DFT results

Task: estimate the evGW0@r²SCAN result for trigonal GaSnIO₆ [P312].
Answer: calculated band gap 2.8 eV

Task: estimate the LC-ωPBE result for MgTe [R3m] (at 0.5 GPa).
Answer: calculated band gap 7.9 eV
Experiment gives MgTe (F-43m) at ambient pressure a band gap of 3.67 eV (2 K).

Task: estimate the HSE06 hybrid DFT result for cubic Ba₂RuZnO₆ [Fm3̄m] (remark: not the ground state; doubtful).
Answer: calculated band gap 0.5 eV

Q: What does HSE06 hybrid DFT give for tetragonal Cd₅S₃Se₂ [I4̄m2] (uniaxially strained by +2% along [001])?
A: The calculated band gap is 1.7 eV.

Task: estimate the RS-DDH result for triclinic Te₂O₃F₂ [P1̄] (+2% biaxial (001) strain at constant perpendicular cell length).
Answer: calculated band gap 5.5 eV

Q: What does r2SCAN meta-GGA give for rock-salt PbSe [Fm-3m] (-1.2% uniaxial strain along [111])?
A: The calculated band gap is 0.5 eV.
As measured, unstrained PbSe (Fm-3m) has a band gap of 0.28 eV (300 K).

Q: What does HSE06 hybrid DFT give for orthorhombic tellurium dioxide (TeO₂) [Fdd2] (uniaxially strained by +2% along [010])?
A: The calculated band gap is 4.5 eV.
When unstrained TeO2 (amorphous) is measured, the optical gap is 3.44 eV.

Task: estimate the HSE06 hybrid DFT result for orthorhombic Al₂ZrO₅ [Cmcm] (-1% biaxial strain parallel to (001)).
Answer: calculated band gap 6.5 eV